1. SnSTe (P3m1): PBE+D3(BJ) a-axis length 3.865 Å, c-axis length 12.09 Å, calculated density 5.913 g/cc, average nearest-neighbor distance 2.739 Å, mean layer spacing 6.044 Å
2. Ni3P2Cl2 (C2/m), (010) surface, 4.7 Å film: DFT-PBE DOS within ~0.2 eV of E_F 0.824 states/eV per atom
3. PtTe (#166): DFT-PBEsol V/N 22.5 Å³ per atom [observed: volume 22.65 Å³/atom (diffraction)]
4. rhombohedral indium sesquioxide, (0001) surface, 9.7 Å thick: DFT (LDA) calculated smallest direct gap 1.516 eV [observed: bulk In2O3 (Ia-3): band gap 2.7 eV]
5. Sn2Ge2C (#8): DFT-PBE V/N 22.6 Å³ per atom
6. HfSeS (#12): PET-MAD-S 1.6+D3(BJ) (machine-learned potential) V/N 23.9 Å³ per atom
7. Ba3SrZr2Sn2O12 (I4mm): rigid-ion Morse (force field) compression modulus 167 GPa
8. AgCu2Sn (#63), (001) surface, 8.8 Å thick: BLYP (remark: doubtful: it includes the strain energy of another functional's geometry) surface energy σ 0.30 J m-2
9. ZrN (P63/mmc): DFT-PBE a-axis length 3.199 Å, c-axis length 5.693 Å
10. Fe2ZrSi2 (#139), (100) surface, 5.7 Å thick: DFT-PBEsol (remark: doubtful) WF 4.71 eV
11. Al4GeO8 (#12): MACE-MPA-0+D3(BJ) (machine-learned potential) ΔH_f -2.92 eV/atom
12. beta-Ga2O3 (C2/m), (100) surface, 6.0 Å film: HSE06@PBE calculated smallest direct gap 3.987 eV [observed: bulk Ga2O3 (β, monoclinic, C2/m): smallest direct gap 4.76 eV]